We ran r2SCAN+rVV10 on Ga2GeO5 in Pnnm, orthorhombic and found that its E_f is -2.02 eV per atom.

We ran r2SCAN+rVV10 on MgAlO5P in P2_1/c, monoclinic and found that its E_f is -2.98 eV per atom. When MgAlO5P (phase not stated) is measured, the formation enthalpy is -2405 kJ/mol, or -3.116 eV/atom.

We ran r2SCAN meta-GGA on YZrGa in I4/mmm and found that its E_f is -0.53 eV per atom.

We ran r2SCAN meta-GGA on Os4TaTi5 in P4/mmm, tetragonal and found that its bulk modulus B is 229 GPa.

When the (10-10) surface of Y2Fe5Ni3B2 in P6mm is calculated with r2SCAN meta-GGA, the specific surface energy is 2.18 J m-2.

When the (110) surface plane of C6N4 (TCNE) in P2_1/c, monoclinic is calculated with r2SCAN+D4, the specific surface energy is 0.16 J m-2.

We ran r2SCAN meta-GGA on InRhAu2 in P4/mmm, tetragonal and found that its E_f is -0.15 eV per atom.

We ran HSE06 hybrid DFT on InZn2NaTe4 in I-42m, tetragonal and found that its B (HSE06) is 36 GPa, its G_HSE06 is 13 GPa and its HSE06 Young's modulus is 34 GPa.

We ran r2SCAN+rVV10 on InBi in F-43m and found that its atomic volume is 37.8 Å^3/atom. In the lab, InBi (P4/nmm) shows a volume of 29.88 Å³/atom (diffraction).

We ran r2SCAN meta-GGA on the (10-12) surface plane of 6H-WCr2Ba3O9 in P6_3/mmc, hexagonal and found that its specific surface energy is 1.26 J m-2.

We ran r2SCAN meta-GGA on ilmenite-type zinc metastannate and found that its calculated smallest direct gap is 2.27 eV. Measurements on it find a band gap of 3.7 eV (powder, optical absorption).

When HfNbSn in I4/mmm is calculated with r2SCAN meta-GGA, the bulk modulus B is 136 GPa.

We ran HSEsol on ZnBa2Sb2 in Ibam, orthorhombic and found that its calculated bandgap is 0.73 eV.

When Na6TeO6 (sodium orthotellurate) in P2_1/c, monoclinic is calculated with r2SCAN meta-GGA, the bulk modulus B is 72 GPa.

When the (011) surface plane of C6O3N6 in P2_1, monoclinic is calculated with r2SCAN+D4, the specific surface energy is 0.11 J m-2.

When the (111) surface of Mn2Te3O8 in C2/c is calculated with r2SCAN+U, the specific surface energy is 0.40 J m-2.